## BF2N2P (Pc, No. 7)
optB86b-vdW results
formation energy: -1.62 eV/atom

## Li2NiO8W2 (P-1, No. 2)
r²SCAN results
anodic limit vs. Li: 3.85 V
cathodic limit vs. Li: 2.46 V
Qox (first step, Li extraction): 71 mAh/g
specific capacity for the first step of reduction by lithium: 94 mAh/g

## NbTaTi (I4mm, No. 107)
r²SCAN results
formation energy: 0.07 eV/atom

## YMn4Fe8 (Fmm2)
r²SCAN results
calculated density: 6.97 g/cm3
cohesive energy per atom: 4.16 eV/atom
density of states at the Fermi level: 0.69 per eV per atom

## AlH6La (R-3m, No. 166)
r²SCAN+rVV10 results
V/N: 9.6 Å³/atom

## LaMgSnI (P-3m1)
HSE06 results
computed VBM–CBM gap: 0.96 eV

## lithium lanthanum orthosilicate (Cc, No. 9)
the RPA on formation and cohesion (on PBEsol's orbitals) results
ACFDT-RPA formation energy: -3.19 eV/atom

## double perovskite strontium yttrium tantalate
HSE06 results
computed VBM–CBM gap: 5.52 eV
experimental value: band gap = 4.7 eV (powder, diffuse reflectance)

## lithium difluorophosphate (P-42_1m, No. 113)
rev-vdW-DF2 results
formation energy: -1.95 eV/atom

## PbBi2S4 (C2/m)
HSE06 results
computed min. direct gap: 1.80 eV

## scandium oxyfluoride (I4_1md, No. 109)
r²SCAN results
V/N: 13.9 Å³/atom
experimental value: ScOF (P21/c): volume = 11.46 Å³/atom (diffraction)

## Mg(OH)2·H2O (P1)
r²SCAN+D3 results
V/N: 7.5 Å³/atom

## TlAl2AsO6 (C2/m)
r²SCAN+rVV10 results
net magnetic moment μ: 0.00 Bohr magnetons per atom

## BaF4Mo (I4/mcm, No. 140)
r²SCAN+U results
calculated density: 4.71 g/cm3
energy relative to competing phases: 124 meV per atom

## Cl6ReRu (Pnnm, No. 58)
r²SCAN+rVV10 results
maximum local moment m_max: 1.58 μB
μ0M: 0.00 T
E(lowest non-FM order) − E(FM): -109 meV per magnetic atom

## FeNbO4 (C2/m)
r²SCAN+U+rVV10 results
net magnetic moment μ: 0.00 Bohr magnetons per atom

## BaNa2Sn (P6_3/mmc, No. 194)
r²SCAN+rVV10 results
formation energy: -0.34 eV/atom

## lanthanum fluoride (P6_3/mmc, No. 194)
the RPA on the volume (on PBE's orbitals) results
equilibrium volume V0 within the random phase approximation (RPA): 13.73 Å³/atom
experimental value: volume = 13.70 Å³/atom (diffraction)

## N2TaV (P-6m2, No. 187)
r²SCAN results
formation energy: -1.29 eV/atom

## CsCl-type thallium chloride
DD-RSH-CAM with spin-orbit coupling results
computed VBM–CBM gap: 2.78 eV
experimental value: band gap = 3.2 eV (single crystal, luminescence excitation spectra)

## Al4Co2WZn (I4/mmm, No. 139)
r²SCAN results
V/N: 13.0 Å³/atom

## Cu2V2O7 (Fdd2)
r²SCAN results
calculated density: 4.03 g/cm3
energy relative to competing phases: 8 meV per atom
cohesive energy per atom: 5.25 eV/atom
experimental value: density = 3.969 g/cm³ (α, single crystal, measured density)

## F6PbZn (R-3, No. 148)
HSE06 results
computed min. direct gap: 4.09 eV

## Heusler TiMnCo2 (Fm-3m)
PBE results
calculated density: 7.35 g/cm3
energy relative to competing phases: -36 meV per atom
cohesive energy per atom: 5.09 eV/atom
density of states at the Fermi level: 0.53 per eV per atom

## AsMgPSn (I2_12_12_1, No. 24)
r²SCAN results
net magnetic moment μ: 0.00 Bohr magnetons per atom

## Be2BrI3 (P2_1, No. 4)
r²SCAN+rVV10 results
calculated density: 4.36 g/cm3
energy relative to competing phases: 24 meV per atom
cohesive energy per atom: 3.02 eV/atom

## AlW8Zr (R-3m, No. 166), nonmagnetic calculation
PBE results
V/N: 16.5 Å³/atom

## Tl2MnCl6 (Fm-3m)
r²SCAN results
calculated density: 4.84 g/cm3
energy relative to competing phases: -34 meV per atom
cohesive energy per atom: 2.93 eV/atom

## Sr4Fe4O11 (I4/mmm)
r²SCAN+U results
calculated density: 5.36 g/cm3
energy relative to competing phases: 8 meV per atom

## Li11Si2B3 (Cmmm)
PBE results
V/N: 14.6 Å³/atom

## CaMgCu2As2 (P21/m)
r²SCAN results
calculated density: 5.28 g/cm3
energy relative to competing phases: 43 meV per atom
cohesive energy per atom: 3.56 eV/atom

## Gd2O13Th5 (P1, No. 1)
r²SCAN results
maximum local moment m_max: 6.87 μB
μ0M: 0.00 T
E(lowest non-FM order) − E(FM): -1 meV per magnetic atom